monoclinic FeNbO4 in P2/c by r²SCAN (remark: not the ground state) -> lattice parameter a 4.664 Å, unit cell dimension b 5.630 Å, c-axis lattice parameter 4.981 Å, ρ 5.403 g/cm3, mean NN distance 1.919 Å, angle between the a and c axes of the conventional cell 90.60 ° [expt.: a = 4.65, b = 5.616, c = 4.996 Å (monoclinic, ordered wolframite type, powder, 300 K, XRD Rietveld refinement, on the paper's own axes)]
CdZn3S4 in Pm by GGA-PBEsol (remark: without LO-TO splitting) -> maximum zone-center phonon frequency (no LO-TO splitting) 340 cm⁻¹
GeSb2Se2Te2, 2D sheet by HSE06@PBE (remark: doubtful) -> ionisation energy 6.04 eV
NbW2MoSe8 in Pmm2, -2.4% uniaxial strain parallel to [001] by GFN1-xTB (tight binding) (remark: doubtful: the average over energy may be far from the value at the Fermi level itself, and can even change the other way) -> electronic density of states near the Fermi level (within about 0.4 eV) 0.313 states/eV per atom